Calculated properties

formula & space group & case & method & remark & result & expt. \\
\hline
Ti$_{2}$N & P-31m, No. 162 & - & r2SCAN meta-GGA & - & intrinsic resistivity at 300 K 105.2 μΩ-cm & - \\
YSc$_{5}$AlN$_{7}$ & R3m, No. 160 & - & r²SCAN+D3(BJ) & - & average electron effective mass 0.27 mₑ & - \\
Co$_{2}$CuAl$_{2}$ & Cm, No. 8 & - & HISS & - & mean density of states in a window of roughly ±0.4 eV centred on E$_{F}$ 0.232 states/eV per atom; spin polarization near E$_{F}$ -1.71 %; highest spin magnetic moment among all atomic sites 1.920 Bohr magnetons & - \\
Hg$_{3}$Sn$_{2}$Se$_{4}$Te & R3m, No. 160 & - & r2SCAN meta-GGA & - & cell volume per atom 25.9 Å³/atom & - \\
TiN & P6$_{3}$/mmc, No. 194 & wurtzite-type initial configuration & MS-PBEl & - & cell volume per atom 11.3 Å³/atom & TiN (Fm-3m): volume = 9.51 Å³/atom (diffraction) \\
Sr2SCl2 & P-3m1 & - & rVV10 & doubtful: it relaxed to a cell whose proportions differ from the given one's by over 8% & cell volume per atom 28.6 Å³/atom & - \\
Ca$_{2}$CuO$_{3}$ & Immm, No. 71 & under biaxial strain of -2% in the (100) plane & PBEsol+DMFT & doubtful: the run may have ended in a false, metastable or unconverged electronic or spin state & largest persistent d-electron local moment in the paramagnet 0.283 Bohr magnetons; largest instantaneous d-shell moment m$_{inst}$ 0.815 Bohr magnetons; QP mass enhancement 2.529 & - \\
B$_{3}$As$_{2}$Sb & P3m1, No. 156 & under biaxial strain of -0.75% in the (10-10) plane & HSE06 hybrid DFT & - & calculated band gap E$_{g}$ 1.23 eV & - \\